First-principles data

DFT (r2SCAN) gives a neutral vacant zinc site in orthorhombic Al₃Rh₄Zn (space group Pmmm, #47) (zinc chemical potential at its upper limit) a formation energy of 2.4 eV.

DFT (r2SCAN) gives the tetragonal GeO₅Ra₃(101) surface (space group I4/mcm, #140) (remark: may be polar) a surface energy σ of 1.2 J/m^2.

derived from a search for surface states (r²SCAN+rVV10) gives BaAl2Te4 (space group P4/nbm) a semi-local surface gap normalised to the bulk value, Eg,surf/Eg,bulk of 100 %.

When Ga2Li3 (R-3m) is measured, the volume is 15.30 Å³/atom (diffraction). DFT (r2SCAN) predicts that rhombohedral Ga₂Li₃ (space group R-3m, #166) has an average volume per atom of 15 Å³/atom.

In experiments on SrSiO3 (monoclinic, C2/c), the density is 3.65 g/cm³. DFT (r2SCAN) predicts that SrSiO3 (space group Pm-3m) has a mass per unit volume of 5.55 g/cc, an energy relative to competing phases of 284 meV/atom and a cohesive energy Ec of 5.96 eV/atom.

DFT (r2SCAN) gives triclinic HfO₄Zr (space group P-1, #2) an energy of the self-trapped electron level below the conduction band edge of 0.78 eV and an energy gain on self-trapping of an excess electron of 0.17 eV.

HSE06, as a correction to r²SCAN+rVV10 gives the (11-22) surface of Hg3SnO2F6 (space group P-3m1) an ionization energy of the lowest-energy surface (HSE06) of 8.76 eV and an electron affinity χ calculated with HSE06 of 5.41 eV.

r²SCAN+rVV10 gives orthorhombic AuSSb (space group Pnma, #62) a shear modulus of 9 GPa and an E of 25 GPa.

r²SCAN+U predicts that the monoclinic O₃₂TiW₇Zn₁₆(110) surface (space group C2, #5) has a surface energy σ of 0.5 J/m^2.

In experiments on La4Ga2O9 (P21/c), the volume is 16.34 Å³/atom (diffraction). DFT (r2SCAN) predicts that La4Ga2O9 (space group P21/c) has an average volume per atom of 16 Å³/atom.

DFT (r2SCAN) predicts that trigonal Ge₈HNd₂Ni₁₂ (space group P3m1, #156) (non-spin-polarized) has an average volume per atom of 13 Å³/atom.

DFT (r2SCAN) predicts that rhombohedral Ge₅Mn₁₂ (space group R32, #155) has a mass per unit volume of 6.78 g/cc, an energy relative to competing phases of 27 meV/atom, a cohesive energy Ec of 3.56 eV/atom and a density of states at the Fermi level of 0.62 per eV per atom.

r²SCAN+rVV10 gives monoclinic BiScSe₃ (space group P2₁/m, #11) an average volume per atom of 27 Å³/atom.

DFT (r2SCAN) gives monoclinic C₃₂OSi₃₂ (space group Cm, #8) (non-spin-polarized) a mass per unit volume of 3.21 g/cc and a cohesive energy Ec of 6.36 eV/atom.

DFT (r2SCAN) gives the orthorhombic AlPd₄Si(010) surface (space group Pmc2₁, #26) (slab: large) an adsorption energy E_ads of H at the r2SCAN level of -0.22 eV, an adsorption energy E_ads of S at the r2SCAN level of -1.161 eV and a difference in adsorption energies (H minus S) at the r²SCAN level of 0.94 eV.

r²SCAN+rVV10 predicts that tetragonal Cu₂ScTe₄Y (space group I-4, #82) has a magnetization M of 0.0 μ_B/atom.